Calculated properties

WC gives the (111) surface of MnIr3 (Pm-3m) (8.7 Å film) (remark: doubtful: it includes the strain energy of another functional's geometry) a surface energy of 2.66 J/m2. r2SCAN+D3(BJ) gives Cl incorporated on the O sublattice (next to 1 Ta) in O6Ta2V (C2/m) (substituted fraction x = 1/24) (remark: doubtful: the cells may be in different spin or electronic states, so their differences needn't come from the stated change) a net spin moment of the cell of 13 μB. DFT-HSE06 predicts that Ni incorporated on the Cr sublattice in chromium mononitride (I4/mmm) (substituted fraction x = 1/16) has a density of states within about 0.4 eV of the Fermi level of 0.125 states/eV per atom, a spin polarisation near the Fermi level of -10.79 %, a net spin moment of the cell of 1.87 μB and a largest spin moment on one atom of 2.574 μB. HSE03 gives Bi3Ga3Zr10 (P-62m) a density of states within about 0.4 eV of the Fermi level of 0.503 states/eV per atom. r2SCAN+SOC gives Os incorporated on the Ru sublattice in B3Ru2 (P63/mmc) (substituted fraction x = 1/16) a density of states within about 0.4 eV of the Fermi level of 0.192 states/eV per atom. DFT-r2SCAN predicts that Ti incorporated on the Hg sublattice in β-mercuric sulfide (F-43m) (substituted fraction x = 1/27) has a substitution energy of -2.18 eV. vdW-DF-C09 predicts that a neutral Se vacancy in K5CoSeO2 (P4/mmm) (36-atom cell) has a net spin moment of the cell of 8 μB and a largest spin moment on one atom of 1.664 μB. r2SCAN+SOC gives AgPSe(100) (Pnma) (12.3 Å slab) a work function of 4.57 eV. PET-OMat-S (machine-learned potential) predicts that Mg4ScSe5(110) (I4/mmm) (10.8 Å slab) has a surface energy of 0.29 J/m2. MACE-MPA-0 (machine-learned potential) gives CoCu3 (P-6m2) a shear modulus (Hill average) of 49.92 GPa, a Young's modulus (Hill average) of 134.2 GPa, an elastic constant C11 of 225.8 GPa, an elastic constant C12 of 138.4 GPa, an elastic constant C13 of 79.72 GPa and an elastic constant C33 of 250.1 GPa. DFT-PBEsol gives CoNi3Pt3(11-20) (R3m) (6.6 Å slab) a work function of 4.91 eV. PET-OMat-S+D3(BJ) (machine-learned potential) gives BrILi2 (Cm) (remark: without LO-TO splitting) a highest zone-center phonon frequency of 365 cm-1. DFT (LDA) predicts that Al5Co(11-20) (P-3m1) (8.4 Å slab) has a work function of 4.18 eV. DFT-HSE06 gives ErGeTi (P4/nmm) a density of states within about 0.2 eV of the Fermi level of 1.256 states/eV per atom, a spin polarisation near the Fermi level of -84.71 % and a largest spin moment on one atom of 2.509 μB. Experimentally, it has an ordered moment of 8.6 μB (for Er, give or take 0.2, at 2 K, by neutron diffraction, on a powder). MS1 gives HfSe2Te2Ti (P-3m1) a density of states within about 0.4 eV of the Fermi level of 0.412 states/eV per atom. PBEsol+SOC gives Al3Co2Zn (P4/mmm) a density of states within about 0.2 eV of the Fermi level of 0.486 states/eV per atom, a largest spin moment on one atom of 0.273 μB and a largest orbital moment on one atom, in size of 0.008 μB.